compound & space group & theory & bulk modulus B [GPa] & measured \\
\hline
K2PF5 & I4mm & PBEsol & 20 & - \\
In4GaAsSb4 & R3m & PET-OMat-S (machine-learned potential) & 39 & - \\
HfGeO4 & Cmmm & r2SCAN & 242 & HfGeO4 (I41/a): bulk modulus = 242 GPa (high-pressure angle-dispersive powder X-ray diffraction) \\
TiPdNiIn & F-43m & MACE-MPA-0 (machine-learned potential) & 131 & - \\